Simulation summary

We ran DFT-r2SCAN on Hf3NiN [Cmcm] and found that its volume is 15.5 Å³ per atom. We ran rigid-ion Morse (force field) on cubic Ge1 Mg6 O8 [Fm-3m, no. 225] ((001) biaxial strain, ε = +0.8%) and found that its energy relative to the unstrained cell is 1.021 meV/atom and its mean in-plane stress, positive in tension is 1.978 GPa. We ran DFT-r2SCAN on cubic Cs2 F6 Na1 Zn1 [Fm-3m, no. 225] (remark: doubtful: the average over energy may be far from the value at the Fermi level itself, and can even change the other way) and found that its density of states within about 0.2 eV of the Fermi level is 0.909 states/eV per atom. When orthorhombic ordered Rb0.5Na2.5As [Immm, no. 71] ((010) biaxial strain, ε = +1%) is calculated with DFT-HSE06, the lattice constant a is 5.039 Å, the lattice constant b is 8.917 Å, the lattice constant c is 11.60 Å, the density is 2.233 g/cm³, the mean distance to the nearest neighbour is 3.024 Å and the shortest distance from Rb to its first shell of neighbours is 3.828 Å. We ran DFT-r2SCAN on trigonal Al1 Ga1 In6 N8 [P3m1, no. 156] ((0001) biaxial strain, ε = -1.2%) and found that its hole mass (harmonic mean over directions) is 0.251 m_e, its energy relative to the unstrained cell is 4.170 meV/atom and its mean in-plane stress, positive in tension is -3.756 GPa. When trigonal Ir3 Ru3 W2 [P-3m1, no. 164] is calculated with HSE12s+SOC, the density of states within about 0.4 eV of the Fermi level is 0.329 states/eV per atom. We ran rev-vdW-DF2 on orthorhombic hydrogen chloride [Pnma, no. 62] (at 1.5 gigapascals) and found that its computed smallest direct gap is 5.697 eV. When rhombohedral Se [R-3] (at 3 GPa) is calculated with PBEsol+D3+SOC, the hole mass (harmonic mean over directions) is 1.485 m_e. As measured, Se (trigonal, P3121) at ambient pressure has a hole mass of 1.4 m_e (density-of-states). When orthorhombic ordered W0.25Mo0.75O2 [Immm, no. 71] is calculated with DFT-PBEsol, the volume is 10.9 Å³ per atom. When orthorhombic Ag1 Cs1 Pd1 Se2 [Imm2, no. 44] is calculated with MACE-MPA-0 (machine-learned potential), the energy of formation is -0.40 eV per atom. When tetragonal C4 Ti8 Zn1 [I4/m, no. 87] is calculated with DFT (LDA) (remark: doubtful: it includes the strain energy of another functional's geometry), the energy of formation is -0.69 eV per atom. When tetragonal strontium plumbate [I4/mcm, no. 140] (in the unit cell of SrRuO3) is calculated with DFT-r2SCAN, the mean distance to the nearest neighbour is 2.095 Å and the mean distance from the Pb site to its 6 nearest neighbours is 2.025 Å. We ran PET-MAD-S 1.6 (machine-learned potential) on monoclinic Ge4 Pd3 Pt1 [Pm, no. 6] (shear strain of +1.12% between the [100] and [010] directions) and found that its energy relative to the unstrained cell is 0.389 meV/atom and its shear stress is 0.704 GPa. When monoclinic Re1 S2 Se2 W1 [Pm, no. 6] is calculated with TASK, the density of states within about 0.4 eV of the Fermi level is 0.148 states/eV per atom. When Ti5WCo4 [P4/mmm] is calculated with BLYP, the density of states within about 0.2 eV of the Fermi level is 1.052 states/eV per atom. We ran DFT-HSE06 on orthorhombic Ca2 Cr3 Ni3 P6 Sr1 [F222, no. 22] (at 9 gigapascals) and found that its computed band gap is 0.00 eV. When monoclinic Hg1 Pb2 S2 Te1 [Cm, no. 8] is calculated with PET-MAD-S 1.6 (machine-learned potential), the lowest optical phonon at the zone centre (negative if imaginary) is 27.57 cm⁻¹. We ran DFT-HSE06 on tetragonal Cu1 La2 Li1 O2 S2 [P-4m2, no. 115] and found that its volume is 17.1 Å³ per atom. When tetragonal carbon diselenide [P42/mnm, no. 136] (at 4.5 gigapascals) is calculated with r2SCAN+rVV10 (remark: without LO-TO splitting), the top optical phonon is 1301 cm⁻¹. We ran HSE03 on chalcopyrite AgAlSe2 [I-42d] (+0.5% uniaxial strain along [001]) and found that its computed smallest direct gap is 2.119 eV and its median energy of the optical transitions is 6.263 eV. Experimentally, unstrained AgAlSe2 (I-42d) has a band gap of 2.55 eV. When MgTl2HfTe4 [I-42m] is calculated with vdW-DF2, the computed band gap is 0.95 eV. We ran DFT-HSE06 on monoclinic Cd2 Pb4 S1 Se4 Te1 [C2, no. 5] and found that its volume is 27.8 Å³ per atom. When MgGa2S4 [R3m] is calculated with SevenNet-0 (machine-learned potential), the bulk modulus is 71 GPa. We ran DFT-r2SCAN on TaVSi [P-62m] and found that its net moment is 0.41 μB per atom. When Mg2Pb3SnS6 [P3m1] is calculated with PET-OMAD-S (machine-learned potential), the volume is 22.5 Å³ per atom. We ran DFT-r2SCAN on tetragonal As1 Lu2 O2 [I4/mmm, no. 139] and found that its volume is 17.0 Å³ per atom. We ran DFT-r2SCAN on HoSb2O4Cl [P4/mmm] and found that its mean electron mass is 0.28 electron masses. We ran DFT-PBEsol on monoclinic Co1 Pt3 Si8 Ti2 W2 [C2/m, no. 12] (at 8 gigapascals) and found that its longest distance from Pt to its first shell of neighbours is 2.505 Å and its change in volume is -4.072 %. When CaPd5AlGa [Cmcm] is calculated with OFR2 (remark: doubtful: it includes the strain energy of another functional's geometry), the energy of formation is -0.70 eV per atom. When tetragonal Cu8 Ge1 [I4/mmm, no. 139] is calculated with SCAN+rVV10, the density of states within about 0.2 eV of the Fermi level is 0.275 states/eV per atom. We ran evGW@r2SCAN on rhombohedral S7 Se1 Sn3 Ti1 [R3m, no. 160] (+2% strain applied along the [0001] axis) (remark: doubtful: the k-points may have missed a band edge, or a crossing of bands) and found that its computed band gap is 1.67 eV. We ran DFT-PBEsol on rhombohedral Li1 Po2 Y1 [R-3m, no. 166] and found that its volume is 29.5 Å³ per atom.